We ran r2SCAN+rVV10 on Ti3Sc5N8 [R-3m, #166] and found that its magnetic moment is 0.00 μB per atom.
We ran r2SCAN on TlZn4Tb5 [R-3m, #166] and found that its D_calc is 8.87 g cm⁻³ and its total DOS at the Fermi energy is 0.933 per eV per atom.
We ran r2SCAN on a (221) slab of AlAgMg2 [Cmcm, #63] and found that its workfunction is 3.93 eV.
We ran BEEF-vdW, on RPBE's structures on a (10-10) slab of InTi2N MAX phase and found that its E_ads(H) from BEEF-vdW is -0.42 eV.
When wurtzite-derived zinc silicon nitride (face: (0 1 0)) is calculated with a search for surface states (r2SCAN) (remark: may differ on a face or cut of like energy), the calculated total in-gap energy width of surface states is 0.78 eV, the calculated intrusion of filled surface bands into the bulk gap is 0.37 eV and the calculated band gap narrowing due to unoccupied surface states is 0.41 eV.
When LaTl3O6 [Ia-3, #206] is calculated with r2SCAN, the D_calc is 8.88 g cm⁻³, the energy relative to competing phases is 79 meV atom⁻¹ and the cohesive energy of the solid is 4.15 eV per atom.
We ran HSE06 on BiTeSe [C2/m] and found that its calculated smallest direct gap is 1.18 eV and its calculated E_g^SOC is 0.42 eV.
When HfZr3S6 [C2/m] is calculated with r2SCAN+rVV10, the incompressibility is 90 GPa.
We ran r2SCANh on Sn15Zn8SiO40 [Cm, #8] and found that its calculated bandgap energy is 2.67 eV.
When Zn4MnIn2Te8 [I-4m2] is calculated with r2SCAN+rVV10, the mean atomic volume is 31.0 Å^3/atom.
We ran optB88-vdW on MnTiSe4 [P2/m] and found that its maximum local magnetic moment is 2.72 μB, its volume magnetization μ_0M is 0.00 T, its magnitude of the spin polarisation P at the Fermi energy is 0.00 % and its FM stabilisation energy against the most favourable competing order is -19 meV per magnetic atom.
When a (310) slab of Rh4BaAs12 [Im-3, #204] is calculated with r2SCAN+rVV10, the surface energy per unit area is 1.09 J/m^2.
When Cu2NaO2 [Pnma, #62] is calculated with r2SCAN, the maximum local magnetic moment is 0.60 μB, the volume magnetization μ_0M is 0.00 T and the FM stabilisation energy against the most favourable competing order is -5 meV per magnetic atom. When Cu2NaO2 (Pnma) is measured, the ordered moment is 0.56 μB (orthorhombic, powder, for Cu, neutron diffraction).
When Bi2Ga4O9 [Pbam] is calculated with r2SCAN, the r2SCAN-calculated ε_inf is 4.33.
We ran r2SCAN on Ti3ON3 [I-43m] and found that its E_surf for the lowest-energy termination of the most easily formed face is 1.08 J/m^2 and its work function ϕ of the energetically favoured termination of the easiest-to-form crystal face is 3.91 eV.
When Bi2Se2S [Pnma, #62] is calculated with r2SCAN+rVV10, the incompressibility is 36 GPa.